Sr3UO6 (P21/c): calculated and measured properties

Volume. Calculations give 16.16 Å³/atom with DFT-r2SCAN, 16.17 Å³/atom with r2SCAN+U, 15.97 Å³/atom with r2SCAN+rVV10, 16.05 Å³/atom with r2SCANh and 16.5 Å³/atom with DFT-PBE. Experiment gives 16.09 Å³/atom (diffraction).